| compound | space group | case | functional | remark | result | measured |
|---|---|---|---|---|---|---|
| LaSb₃S₆ | P2₁/c | - | r²SCAN | - | V/N 25.7 Å³/atom | - |
| Zr5In7Ga5Sn3 | Cccm | - | r²SCAN | - | shear modulus 64 GPa; Young modulus 156 GPa | - |
| Bi₄Ge₄O₁₀(BO₄)(AsO₄) | P1̄ | - | HSE06 | - | heat of formation -1.52 eV per atom | - |
| AlTaO4 | Pbcn | interstitial H | r²SCAN | - | net cell magnetic moment change ΔM for one added H atom 0.00 Bohr magnetons | - |
| Cu4Mg8Al3GeSe16 | P-42m | - | r²SCANh | - | computed E_g 0.80 eV | - |
| vanadium pentoxide | P4₂/mbc | - | r²SCAN | - | V/N 14.7 Å³/atom | V2O5 (Pmmn): volume = 12.91 Å³/atom (diffraction) |
| boron oxide | P6₃/m | - | r²SCAN+rVV10 | - | self-trapped hole (STH) binding energy 0.86 eV; energy of the self-trapped hole level above the valence band maximum 2.26 eV | - |
| NiRhSb2 | Pnnm | (010) surface, slab: large | the study of adsorption in BEEF-vdW (on RPBE's structures) | - | BEEF-vdW ensemble uncertainty in the C adsorption energy 0.23 eV; BEEF-vdW ensemble standard deviation of the CH₃ adsorption energy 0.08 eV; Bayesian error estimate (BEEF-vdW) for the difference in carbon and CH₃ adsorption energies 0.23 eV | - |
| MgTiVO₄ | P4₁22 | - | HSE06 | - | computed E_g 1.66 eV | - |
| Au2Hf3Zr4N6 | R-3m | - | r²SCAN | - | compression modulus 212 GPa | - |
| Ni8Ag5ZnIn16 | P3m1 | - | r²SCAN | - | heat of formation -0.15 eV per atom | - |
| K₂BaB₃CN₂ | C2 | - | r²SCAN+rVV10 | the magnetic order is undecided | net magnetic moment μ 0.09 μ_B/atom | - |